First-principles data

Crystal & Space group & measured & Functional & Remark & Result \\
\hline
KNaZrTe3 & P2_1 & - & r2SCAN+rVV10 & - & density 4.14 g/cm³; cohesive energy 3.69 eV/atom \\
Zr2BS & P63/mmc & - & r2SCAN & - & spin polarisation of the current, negative for the minority spin 0.0 %; lowest plasma frequency of any direction 1.67 eV; highest plasma frequency of any direction 4.86 eV; resistivity times mean free path 15.5 10⁻¹⁶ Ω m²; resistivity times mean free path, along the best axis 10.9 10⁻¹⁶ Ω m²; resistivity times mean free path, along the worst axis 93.7 10⁻¹⁶ Ω m² \\
Bi2GeTe4 & R3m & Bi2GeTe4 (R-3m): volume = 29.61 Å³/atom (diffraction) & rev-vdW-DF2 & - & volume 32.9 Å³ per atom \\
YZn3 & Pnma & - & r2SCAN+rVV10 & - & highest plasma frequency of any direction 4.26 eV; difference between the highest and the lowest plasma frequency 1.03 eV \\
KAlSi & P4/nmm & - & r2SCAN & - & phonon-limited resistivity at 300 K along the best direction 59.49 μΩ cm; ratio of the highest to the lowest resistivity by direction 282.83; phonon-limited resistivity at 77 K by Ziman's formula in r2SCAN 11.46 μΩ cm; rise of the phonon-limited resistivity with temperature at 300 K in r2SCAN 0.38 % per K; Drude lifetime of the electrons at 300 K in r2SCAN 13.2 fs; plasma energy in r2SCAN 2.04 eV \\
Fe3Ge & Pm-3m & - & PBE, from the Fermi surface & - & mean plasma frequency 3.63 eV \\
Sc3Mg & P63/mmc & - & PBEsol & - & density 2.84 g/cm³; states at Fermi level 1.70 per eV per atom \\
ordered Mg0.75Hg0.25 & P6_3/mmc & - & r2SCAN & - & share of sunlight that a flat surface absorbs 19 %; plasmonic quality −ε1/ε2 at 300 nm 3.59; reflectance at 300 nm 84 %; transmittance of daylight through a film 10 nm thick 17 % \\
half-Heusler ZrCoBi & - & - & r2SCAN+rVV10 & - & computed band gap 1.14 eV \\
Li2MgCl4 & R-3 & - & r2SCAN & - & volume 26.1 Å³ per atom \\
Na3BaNiGe & P4/nmm & - & r2SCAN & - & least plasma energy over polarisations 2.13 eV; share of sunlight that a flat surface absorbs 30 %; plasmonic quality −ε1/ε2 at 633 nm 1.42; reflectance at 633 nm 67 %; transmittance of daylight through a film 10 nm thick 64 %; contrast of the reflectance between polarisations at 633 nm 11 points \\
Li(NH3)I & Cmc2_1 & - & rev-vdW-DF2 & - & computed band gap 3.95 eV \\
Sr3Ru(CN)4 & P1 & - & r2SCAN, of the electrons alone, at long wavelengths & - & birefringence 0.456; refractive index 2.268 \\
RbCuTiTe3 & Pnna & - & r2SCANh & - & volume 34.2 Å³ per atom \\
β-SbBr3 & - & - & r2SCAN+rVV10 & - & computed least direct gap 3.40 eV \\
Be2ZrN2 & P6_3/mmc & - & r2SCAN+rVV10 & - & formation energy -1.31 eV per atom \\
BiInTe2 & R-3m & - & r2SCAN+rVV10 & - & magnetic moment 0.00 μB per atom \\
SrBiO2Br & Cmcm & - & r2SCAN+rVV10 & - & density 6.56 g/cm³; energy above competing phases -81 meV/atom; cohesive energy 4.52 eV/atom \\
TaGe2 & Fddd & TaGe2 (phase not stated): band gap = 0 eV (metallic, no gap) & r2SCAN+rVV10 & - & computed band gap 0.00 eV \\
NaScI3 & P6_322 & - & r2SCAN+rVV10 & - & computed band gap 0.00 eV \\
FeOCl-type ZrNI & - & - & DD-r2SCANH with spin-orbit coupling & - & computed band gap 2.48 eV \\
TiGeO4 & P2_1/c & - & r2SCAN & - & density 5.18 g/cm³; energy above competing phases 46 meV/atom; cohesive energy 5.85 eV/atom \\
Ti4Cd9Ga3 & P4/mmm & - & r2SCAN+rVV10 & the magnetic order is undecided & magnetic moment 0.00 μB per atom \\
BaPb3 & Pm-3m & BaPb3 (R-3m): formation enthalpy = -42 kcal/mol (298 K) & PBE & - & formation energy -0.37 eV per atom \\
KNaTiO3 & I4mm & - & r2SCAN & - & magnetic moment 0.00 μB per atom \\
Pa2Ru3Ga & P63/mmc & - & r2SCAN & - & formation energy -0.52 eV per atom \\
CsCl-type KBr & - & KBr (NaCl structure, Fm-3m): cohesive energy = 3.12 eV per atom; KBr (rocksalt, Fm-3m): density = 2.75 g/cm³ & r2SCAN & - & density 3.14 g/cm³; cohesive energy 3.03 eV/atom \\
ThPb & Fm-3m & - & PBEsol & - & magnetic moment 0.00 μB per atom \\
Rb2HgSe2 & Pbam & - & r2SCAN+rVV10 & - & formation energy -1.00 eV per atom \\
CaYSi4 & P6/mmm & - & r2SCAN & - & magnetic moment 0.00 μB per atom \\
(H3O)UVO6 & P2_1/c & - & r2SCAN+rVV10 & - & formation energy -2.20 eV per atom \\
TlIn3I3Br & Pm & - & r2SCAN+rVV10 & - & magnetic moment 0.00 μB per atom \\